Simulation summary

When F2H3NOSSi [P-1] (P = 0.5 GPa) is calculated with LDA, the computed energy band gap is 5.54 eV. We ran PET-MAD-S 1.6 (machine-learned potential) on AuRuSc2 [Fm-3m] and found that its bulk modulus is 134 GPa. When OSn3Zr [Pm-3m] is calculated with PBEsol, the enthalpy of formation is -0.45 eV per atom. When Al6Ga2Mn [P-62m] (P-62m ordering, 0% unlike pairs) is calculated with PBEsol+DMFT, the largest long-lived d-shell local moment in the paramagnetic state is 0.253 μB, the maximum short-time (τ = 0) d-shell moment is 1.851 μB and the quasiparticle mass renormalization is 1.135. When INiO6Rb [P312] is calculated with PBEsol (remark: doubtful: two programs disagree under PBEsol), the electron band mass is 2.88 mₑ. When SrCaTi2O6 [I-42m] (on the lattice of SrCaHf2O6) is calculated with PBEsol (remark: doubtful), the reciprocal of the direction-averaged inverse hole effective mass is 1.777 mₑ. We ran GFN1-xTB (tight binding) on C2Ge3Si5 [Cm] (P = 12 GPa) and found that its volume per atom is 16.2 Å³/atom. When CuPt7 [Fm-3m] (P = 2.5 GPa) is calculated with rSCAN, the density of electronic states g(E) within roughly 0.2 eV on either side of the Fermi level is 1.173 states/eV per atom. When Ta5Pd2 [I4/mmm] is calculated with PET-MAD-S 1.6 (machine-learned potential), the enthalpy of formation is -0.20 eV per atom. We ran PET-OMAD-S+D3(BJ) (machine-learned potential) on AlGaTe2 [P-6m2] and found that its bulk modulus is 36 GPa. When BiCuFe [P4/nmm] (uniaxially strained by +0.8% along [001]) is calculated with LDA (remark: doubtful), the magnetocrystalline anisotropy per atom (positive favours an easy axis over an easy plane) is -0.353 meV/atom and the MCA energy density (+ easy axis, − easy plane) is -3.488 MJ/m³. When Ge4O5Sn [C2/m] is calculated with SevenNet-l3i5 (machine-learned potential) (remark: doubtful: it relaxed to a cell whose proportions differ from the given one's by over 8%), the bulk modulus is 38 GPa. We ran HISS on CoCu3 [P4/nmm] and found that its net magnetization is 0.43 μB/atom. When Mg2TaN3 [C2/c] is calculated with LDA, the reciprocal of the direction-averaged inverse hole effective mass is 0.596 mₑ. When Cd2PtY3 [P-3m1] is calculated with PBEsol, the enthalpy of formation is -0.62 eV per atom. In the lab, ScVO4 (I41/amd) shows a volume of 11.72 Å³/atom (diffraction). We ran PBEsol on scheelite-type scandium orthovanadate and found that its volume per atom is 10.3 Å³/atom. We ran PET-OMAD-S+D3(BJ) (machine-learned potential) on As3Ga4P [Amm2] and found that its volume per atom is 21.4 Å³/atom. When Al2TeSe [P63mc] is calculated with PET-MAD-S 1.6+D3(BJ) (machine-learned potential), the volume per atom is 27.9 Å³/atom. We ran HSE06 on scandium monobismuthide [Pm-3m] (remark: doubtful: it includes the strain energy of another functional's geometry) and found that its enthalpy of formation is -0.48 eV per atom. When carbon dioxide [P6222] is calculated with LDA, the electron band mass is 1.25 mₑ. We ran GFN1-xTB (tight binding) on Pt7Zr [Fm-3m] (uniaxially strained by -1.5% along [111]) and found that its volume per atom is 18.2 Å³/atom. When Ag3HgSe2 [R32] is calculated with HSE06, the density of electronic states g(E) within roughly 0.2 eV on either side of the Fermi level is 0.134 states/eV per atom. When Ca6P5Sb [P31m] is calculated with HSE06, the lattice parameter a is 7.802 angstrom, the c lattice constant is 5.827 angstrom, the calculated density is 2.795 g/cc and the average nearest-neighbour interatomic distance is 2.666 angstrom. We ran PBEsol on Co2Hf3Ir2Si5 [Pmm2] and found that its volume per atom is 16.0 Å³/atom.